First-principles data

Ag-Al compound Ag2Al in P2_1/m
functional: GGA-PBEsol
mean atomic volume: 16.2 Å³/atom

NbAlC in P4/nmm
functional: WC
remark: doubtful: it includes the strain energy of another functional's geometry
ΔHf: -0.29 eV/atom

HfFeNiSi2 in I-4m2
functional: PET-OMat-S (machine-learned potential)
lowest zone-center optical phonon frequency (negative if imaginary): 125.1 cm^-1

ordered Ga2Te1.5Se1.5 in P1, at 8 GPa
functional: GGA-PBEsol
remark: doubtful
static dielectric constant: 17.5

yttrium oxide (Y2O3) in C2/m
functional: GGA-PBEsol
maximum phonon frequency at Γ (simulation cell): 594.4 cm^-1

rubidium tantalum fluoride (RbTaF6) in Fm-3m, +1% uniaxial strain along [111]
functional: r2SCANh
calculated min. direct gap: 8.289 eV

lutetium tantalum oxide (LuTaO4) in Cmcm, on the lattice of LuVO4
functional: MVS
calculated min. direct gap: 5.085 eV

ordered Mg0.5Zn0.5S0.5Se0.5 in P-4m2, +3% biaxial strain in the (001) plane
functional: r²SCAN
a: 4.121 Å
cell length c: 10.91 Å
ρ: 3.596 g/cm3
mean nearest-neighbor separation: 2.444 Å
shortest Se nearest-neighbour distance: 2.475 Å
distance from selenium to the furthest atom in its first coordination sphere: 2.560 Å

Ta-Sc-Ru compound TaSc2Ru3 in P4/mmm
functional: SCAN
remark: doubtful: it includes the strain energy of another functional's geometry
ΔHf: -0.72 eV/atom

Hf2SnS5Se in P3m1
functional: r2SCAN+D3(BJ)
ΔHf: -1.40 eV/atom

scandium cobalt rhodium silicide (ScCoRhSi2) in I-4m2
functional: GGA-PBEsol
lowest zone-center optical phonon frequency (negative if imaginary): 167.1 cm^-1

K2TeO4 in I-42m
functional: r2SCAN+D3(BJ)-ATM
ΔHf: -1.48 eV/atom

barium selenide (BaSe3) in Aea2
functional: DSH+SOC
calculated electronic band gap: 1.85 eV
experiment: BaSe3 (P-421m): band gap = 1.6 eV (powder, optical absorption edge)

Pd-Cu compound PdCu3 in Pmm2
functional: HSE
calculated electronic band gap: 0.00 eV
experiment: PdCu3 (Fm-3m): band gap = 0 eV (a metal, no gap)

Ga2NP in R3m, +3% biaxial strain in the (0001) plane, other dimensions held
functional: r²SCAN
lowest zone-center optical phonon frequency (negative if imaginary): 73.45 cm^-1

BaCd2Sb in P4mm
functional: HISS
calculated electronic band gap: 0.00 eV